Formula & Space group & Case & Theory & Remark & Result & measured \\
\hline
orthorhombic CI$_2$Se$_4$ & Pna2$_1$ & external pressure of 6 GPa & LDA & - & hole effective mass (harmonic mean over directions) 1.681 m_0 & - \\
tetragonal Co$_3$FeTi$_4$ & I4/mmm & I4/mmm ordered phase, 50% dissimilar pairs & PBEsol & - & volume 12.6 Å³/atom & - \\
triclinic K$_3$NaAg$_2$SbBi & P1 & - & HSE06 & - & calculated bandgap 1.41 eV & - \\
triclinic Sr$_2$Se$_3$ & P$\bar{1}$ & - & PET-OMAD-S (machine-learned potential) & - & lowest optical-branch frequency at the BZ center (negative for an imaginary mode) 68.38 1/cm & - \\
monoclinic Hg$_3$MgS$_2$TeSe & Pm & - & PBEsol & - & volume 27.8 Å³/atom & - \\
monoclinic Ag$_2$La$_2$CaSrSe$_6$ & Pm & using the SrCaLa$_2$Ag$_2$Te$_6$ cell parameters & HSE06 & - & mean nearest-neighbour distance 2.943 Å; average Se-site bond length (first coordination sphere) 3.069 Å & - \\
tetragonal CoV$_5$Si$_2$ & P$\bar{4}$m2 & - & PET-OMat-S (machine-learned potential) & without LO-TO splitting & ω$_{max}$(Γ) 380 1/cm & - \\
trigonal zinc(II) sulfide & P3m1 & - & WC & - & calculated direct gap E$_g$,dir 1.974 eV & ZnS (zincblende, F-43m): band gap = 3.66 eV (300 K, direct) \\
orthorhombic Al$_6$Au$_6$Ti & Immm & - & EAM (force field) & doubtful: it relaxed to a cell whose proportions differ from the given one's by over 8% & B$_0$ 103 GPa & - \\
hexagonal In$_5$C$_3$N & P6$_3$mc & - & HSE06 & - & calculated bandgap 0.00 eV & - \\
UCu$_2$P$_2$O$_{10}$ & C2/m, no. 12 & - & r2SCAN & - & magnetic moment 0.00 μB/atom & - \\
thoreaulite (Ta$_2$SnO$_6$) & - & - & r2SCAN & - & median photon energy hν for optical transitions 6.533 eV & - \\
tetragonal CuThSbO & P4/nmm & - & PBEsol & - & 589 nm reflectivity 48.63 %; index of refraction at 589 nm 4.345; Im(ñ) at 589 nm 2.294; index of refraction at 193 nm 1.877; Im(ñ) at 193 nm 2.088 & - \\
trigonal Ta$_2$Na$_2$Se$_3$S & P3m1 & (0001) in-plane biaxial strain of -2% & r2SCAN & - & strain energy E$_s$ 9.471 meV atom⁻¹; mean in-plane stress (negative in compression) -3.894 GPa & - \\
MgNa2SnS4 & P-42m & - & PET-OMAD-S (machine-learned potential) & - & G$_{VRH}$ 7.89 GPa; VRH Young's modulus 22.05 GPa; elastic tensor component C$_{11}$ 40.98 GPa; elastic tensor component C$_{12}$ 35.14 GPa; elastic tensor component C$_{13}$ 28.12 GPa; elastic tensor component C$_{33}$ 60.77 GPa & - \\
BeMnO2 & I-42d & - & HSE06 & not the ground state & calculated bandgap 2.90 eV & - \\
tetragonal UAsS & P4/nmm & - & PET-OMat-S (machine-learned potential) & - & volume 20.0 Å³/atom & volume = 20.18 Å³/atom (diffraction) \\
cubic SnNi$_4$SiO$_8$ & F$\bar{4}$3m & parallel spins & PBEsol & - & magnetic moment 0.57 μB/atom & - \\
monoclinic C$_{10}$H$_{10}$I$_4$N$_2$Zn & P2$_1$/c & - & r2SCAN+D3(BJ)-ATM & doubtful & hole effective mass (harmonic mean over directions) 7.317 m_0 & - \\
Ba3Mg2Cu2Bi4 & P-3m1 & -2% biaxial strain in the (0001) plane & B1WC & - & calculated direct gap E$_g$,dir 0.655 eV & - \\
tetragonal CuPd$_5$ & P4/mmm & - & SevenNet-l3i5 (machine-learned potential) & - & enthalpy of formation -0.06 eV/atom & - \\
ZrNi2As2 & I4/mmm & - & PBEsol & - & enthalpy of formation -0.60 eV/atom & - \\
triclinic PdS$_2$Br$_6$ & P$\bar{1}$ & external pressure of 8 GPa & B1WC & - & calculated bandgap 1.50 eV & - \\
trigonal Bi$_2$Sb$_4$SeTe$_8$ & P3m1 & applied [1$\bar{1}$00]–[11$\bar{2}$0] shear of +6.75% & PBE0 & - & calculated direct gap E$_g$,dir 0.848 eV & - \\
rhombohedral SnIn$_2$PtO$_6$ & R3 & - & LDA & - & volume 12.8 Å³/atom & - \\
SrCaAu2Sn2 & P-3m1 & - & HSE06 & - & density of electronic states g(E) within roughly 0.2 eV on either side of the Fermi level 0.255 states/eV per atom & - \\
monoclinic Fe$_3$Te$_4$ & C2/m & - & PBEsol & not the ground state & density of electronic states g(E) within roughly 0.2 eV on either side of the Fermi level 0.806 states/eV per atom; spin polarization near the Fermi level -11.80 %; highest spin magnetic moment among all atomic sites 2.065 μB & - \\
HfSnS2Se2 & P2/m & - & rev-vdW-DF2 & - & enthalpy of formation -0.94 eV/atom & - \\
HgIn4P4Se & R3m & - & PBEsol & - & volume 26.0 Å³/atom & - \\
tetragonal BiAg$_3$Se$_4$ & I$\bar{4}$2m & - & PBEsol & - & volume 27.3 Å³/atom & - \\
cubic elemental rubidium & Im$\bar{3}$m & - & r2SCAN+rVV10 & - & density of electronic states g(E) within roughly 0.2 eV on either side of the Fermi level 0.815 states/eV per atom; mean Fermi velocity ⟨v$_F$⟩ 8.225 10⁵ m/s; G$_{VRH}$ 1.05 GPa; VRH Young's modulus 2.80 GPa; elastic tensor component C$_{11}$ 3.41 GPa; elastic tensor component C$_{12}$ 2.51 GPa & shear modulus = 0.91 GPa (bcc), Young's modulus = 2.35 GPa (bcc), C11 = 2.96 GPa (single crystal, 298 K), C12 = 2.44 GPa (bcc) \\
orthorhombic Mn$_6$B$_2$Si & Immm & - & LAK & - & density of electronic states g(E) within roughly 0.4 eV on either side of the Fermi level 0.985 states/eV per atom & - \\